{"formula": "O4 Ti1 V1", "sg": "P21/m", "xc": "PBEsol", "largest spin moment on one atom [μB]": 0.709}
{"formula": "Ag2 Pt3(1 1 0) surface", "sg": "I4/mmm", "case": "3.9 Å film", "xc": "HISS", "calculated band gap [eV]": 0.00}
{"formula": "Cu1 O6 Ta2(1 0 0) surface", "sg": "P-1", "case": "10.9 Å film", "xc": "LDA+U", "remark": "not the ground state; doubtful: it includes the strain energy of another functional's geometry", "surface energy [J/m2]": 1.07}
{"formula": "Cu2 O2 Sr1", "sg": "Fddd", "case": "Se_Cu, 1 in 12", "xc": "PBEsol", "net spin moment of the cell [μB]": 0.911, "largest spin moment on one atom [μB]": 0.150}
{"formula": "orthorhombic LaTiO3(1 0 0) surface", "sg": "Pnma", "case": "11.2 Å film", "xc": "r²SCAN+D3(BJ)-ATM", "work function [eV]": 2.74}
{"formula": "Al6 As3 P2 Sb1", "sg": "Pm", "xc": "HSE06", "calculated widest gap near the Fermi level [eV]": 1.306, "calculated gap between filled and empty levels [eV]": 1.306}
{"formula": "Br3 Cl3 K2 S1", "sg": "Fmm2", "xc": "r²SCAN", "electron effective mass [m_e]": 0.43}
{"formula": "K3H2F", "sg": "Immm", "case": "(100) surface, 9.7 Å film", "xc": "LDA", "remark": "doubtful: it includes the strain energy of another functional's geometry", "surface energy [J/m2]": 0.47}
{"formula": "zircon-type ScVO4", "sg": "I41/amd", "case": "Fe_V, 25% Fe", "xc": "LDA", "calculated gap between filled and empty levels [eV]": 0.146}
{"formula": "Al2 Co2 Ti1", "sg": "I4/mmm", "case": "neutral Al_Co, 25-atom cell", "xc": "r²SCAN", "density of states within about 0.4 eV of the Fermi level [states/eV per atom]": 0.725, "spin polarisation near the Fermi level [%]": -36.34, "net spin moment of the cell [μB]": 14.16, "largest spin moment on one atom [μB]": 1.717}
{"formula": "Hf2 Pt4 S1 Se8 Te3", "sg": "P1", "xc": "rev-vdW-DF2", "remark": "doubtful: the cell and its end members may not have kept one structure", "energy of mixing from HfPt2Se4Te2 and HfPt2Se4S2 in the Cm structure [meV/atom]": 25.86}
{"formula": "Ag1 Ca1 S3 Y1(1 0 0) surface", "sg": "P21/m", "case": "14.6 Å film", "xc": "LDA", "remark": "doubtful: it includes the strain energy of another functional's geometry", "surface energy [J/m2]": 1.02}
{"formula": "Hf2 S7 Se1 Zr2", "sg": "Cm", "xc": "r²SCAN+D3(BJ)", "remark": "doubtful", "electron effective mass [m_e]": 0.63}
{"formula": "Br4 I2 Pd1 Rb2", "sg": "I4/mmm", "xc": "r²SCAN", "lattice constant a [Å]": 8.411, "lattice constant c [Å]": 8.912, "experiment": "a = 8.41, c = 9.023 Å (diffraction)"}
{"formula": "Cu3 Pd1 Pt2(1 1 0) surface", "sg": "P4/mmm", "case": "7.7 Å film", "xc": "r²SCAN", "surface energy [J/m2]": 1.87}
{"formula": "Ge1 Pt4 Si1 Zn2", "sg": "Pm", "xc": "PBEsol", "density of states within about 0.4 eV of the Fermi level [states/eV per atom]": 0.341, "energy of mixing from Pt2ZnSi and Pt2ZnGe in the P21/m structure [meV/atom]": 7.958}
{"formula": "Fe2 Ni3", "sg": "C2/m", "xc": "PBEsol", "longitudinal speed of sound in a polycrystal [km/s]": 6.185, "transverse speed of sound in a polycrystal [km/s]": 3.260, "elastic Debye temperature [K]": 492.1}
{"formula": "PtNiZn3", "sg": "C2/c", "case": "(001) surface, 4.3 Å film", "xc": "MACE-MPA-0 (machine-learned potential)", "surface energy [J/m2]": 1.01}
{"formula": "Ni2 Sc1 Zr1(1 1 0) surface", "sg": "Fm-3m", "case": "8.9 Å film", "xc": "GAM", "work function [eV]": 3.46}
{"formula": "Ca1 O6 S2", "sg": "R3", "case": "isolated sheet, 1 layer", "xc": "HSE06+D3", "electron affinity [eV]": 1.81}
{"formula": "Pt2 Sc1 Y1", "sg": "Fm-3m", "xc": "LDA", "density of states within about 0.2 eV of the Fermi level [states/eV per atom]": 0.635, "mean Fermi velocity [10⁵ m/s]": 6.525}
{"formula": "Be1 F4 Sr1", "sg": "P21/c", "case": "Li_Be, 1 in 8", "xc": "HSE06", "lattice constant a [Å]": 5.478, "lattice constant b [Å]": 8.293, "lattice constant c [Å]": 8.547, "mean distance from the doped site to its 4 nearest neighbours [Å]": 1.829, "change in volume per atom [%]": 1.554}
{"formula": "Mo3 Nb2 W1(0 1 0) surface", "sg": "Cmmm", "case": "13.5 Å film", "xc": "PBEsol", "remark": "doubtful", "density of states within about 0.2 eV of the Fermi level [states/eV per atom]": 0.627}
{"formula": "As1 N2 U2", "sg": "P-3m1", "xc": "r²SCAN", "volume [Å³/atom]": 17.4}